Compound, Symmetry, System, Method, Remark, Result, experiment
HfZrO4, Cmmm, -3% (001) biaxial strain, GLLB-SC, -, theoretical band gap 7.08 eV, -
GaS, -, nanosheet, HSEsol, -, theoretical band gap 3.46 eV, -
W3Nb3PtAg, Pmmm, -, DFT-PBEsol, -, lowest optical phonon at the zone centre (negative if imaginary) 35.74 cm⁻¹, -
PtAgSn2, P-3m1, -, optB86b-vdW, -, density of states within about 0.2 eV of the Fermi level 0.387 states/eV per atom; mean Fermi velocity 8.719 10⁵ m/s, -
HfZr2TiO8, Cm, at a pressure of 4 GPa, DFT-PBE, doubtful, hole mass (harmonic mean over directions) 3.106 m_e, -
SnGeSiS6, P2, -, DFT-PBE, -, formation energy -0.19 eV per atom, -
delafossite CuInO2, R-3m, -, DFT-r2SCAN, -, lowest optical phonon at the zone centre (negative if imaginary) 127.5 cm⁻¹, -
Cu2InAlO4, P-3m1, -, DFT-PBE, -, formation energy -1.48 eV per atom, -
rutile IrO2, -, +1% (110) biaxial strain, DFT-r2SCAN, -, volume 10.9 Å³ per atom, unstrained IrO2 (P42/mnm): volume = 10.68 Å³/atom (diffraction)
L10 PdZn, P4/mmm, -, RPBE, -, elastic constant C13 113.3 GPa; elastic constant C33 147.9 GPa; elastic constant C44 70.22 GPa; Poisson's ratio (Hill average) 0.335; longitudinal speed of sound in a polycrystal 4.450 km/s; transverse speed of sound in a polycrystal 2.215 km/s, -
NbTi3O8, C2/m, uniaxially strained by +2.4% along [100], revTPSS, -, theoretical band gap 0.00 eV, -
B2NP, P-6m2, at 3 GPa, DFT (LDA), -, hole mass (harmonic mean over directions) 0.070 m_e, -
Sc2In2GaN5, R3m, +0.5% biaxial strain in the (0001) plane, DFT-PBEsol, -, mean electron effective mass 0.35 electron masses, -
ZrSeTe, P-6m2, -, DFT (LDA), doubtful: it includes the strain energy of another functional's geometry, formation energy -1.00 eV per atom, -
GeSb2Se2Te2, -, "nanosheet, uniaxially strained by +0.75% along a shortest lattice vector", DFT-PBEsol, -, mean distance to the nearest neighbour 2.835 Å; height between the outermost atoms 10.70 Å; shortest distance from Se to its first shell of neighbours 2.624 Å; longest distance from Se to its first shell of neighbours 2.787 Å; transverse strain in the plane -0.210 %, -
rock-salt GdBi, -, -, DFT-PBEsol, -, net magnetic moment 3.49 μB per atom, -